Rb2SeCl3I3 (space group R3m), at 6 GPa by HSE06 → calculated energy band gap 1.40 eV
tetragonal NbHfC2 (space group P4/mmm), (001) plane strained biaxially by +4.5% by PBE → calculated energy band gap 0.00 eV
orthorhombic ordered RbCl0.6Br0.4 (space group Immm), ε_biax = +1% in the (001) plane, all other strains zero by HSE06@PBE → calculated energy band gap 5.65 eV
LiInO2 (space group P4/nmm) by GW (G0W0 from PBEsol) → calculated energy band gap 2.62 eV [experiment: LiInO2 (I41/amd): optical gap 4.0 eV (from a Tauc plot, at an unstated temperature, by diffuse reflectance, on a powder)]
AgAl4 (space group P-6m2), -2% biaxial strain in the (11-20) plane by PBEsol → calculated energy band gap 0.00 eV
tetragonal SnSrBr4 (space group P4/nmm) by r²SCAN+D3(BJ) → calculated energy band gap 2.91 eV
In3GaAl2N6 (space group Cm), -3% uniaxial strain along [100], other dimensions held by PBEsol → calculated energy band gap 0.69 eV
orthorhombic germanium(II) telluride (GeTe) (space group Cmcm) by HSE06@PBE → calculated energy band gap 0.56 eV [experiment: GeTe (distorted rock salt, R3m): band gap 0.6 eV]
SiSn (space group F-43m), +2% uniaxial strain along [111], other dimensions held by PBE0 (remark: doubtful: the step to a band edge, which was taken from another method's bands, may not hold here) → calculated energy band gap 1.51 eV
tetragonal ordered W0.5Mo0.5O3 (space group P4mm), (001) plane strained biaxially by -0.5% by PBE → calculated energy band gap 0.18 eV
cubic caesium lead triiodide (CsPbI3) (space group Pm-3m), lattice parameters set to CsPbBr3 values by HSE06+D3(BJ) → calculated energy band gap 1.22 eV
orthorhombic PbSi2C3 (space group Imm2), +1.6% strain applied along the [010] axis by PBE0@PBE → calculated energy band gap 2.00 eV
kyanite (Al2SiO5) by HSE06@PBE → calculated energy band gap 7.30 eV [experiment: band gap 9.4 eV (kyanite, 300 K, normal-incidence specular reflectance)]
tetragonal molybdenum monoarsenide (MoAs) (space group I41md), (001) plane strained biaxially by -0.5% by PBE → calculated energy band gap 0.00 eV
orthorhombic ditantalum pentoxide (Ta2O5) (space group Cmmm) by PBEsol → calculated energy band gap 2.09 eV [experiment: Ta2O5 (Amm2): band gap 4.0 eV (powder, diffuse reflectance)]
orthorhombic ZnCd3Te2Se2 (space group Cmm2), uniaxially strained by +1.5% along [010], zero transverse strain by B3LYP → calculated energy band gap 1.82 eV
cubic NiRu2 (space group Fm-3m) by PBEsol → calculated energy band gap 0.00 eV
rhombohedral ZnCdGe2O6 (space group R3) by SCAN → calculated energy band gap 2.52 eV
tetragonal ordered Ga0.8Al0.2Bi (space group I-4) by PBE → calculated energy band gap 0.00 eV
tetragonal NbTiBa2O6 (space group P4/mmm), (001) plane strained biaxially by +2% by r²SCAN → calculated energy band gap 0.00 eV
monoclinic Ge2Si (space group C2/m) by GW (G0W0 from PBEsol) → calculated energy band gap 0.86 eV
wurtzite aluminium antimonide, (11-20) plane strained biaxially by +1.2% by HSE06@PBE → calculated energy band gap 1.46 eV [experiment: unstrained AlSb (zincblende, F-43m): band gap 1.58 eV (300 K)]
trigonal Mo7VN8 (space group P3m1) by PBEsol → calculated energy band gap 0.00 eV
tetragonal SnKO3 (space group P4mm), [100]–[001] shear strain: +3.6% by PBE → calculated energy band gap 0.00 eV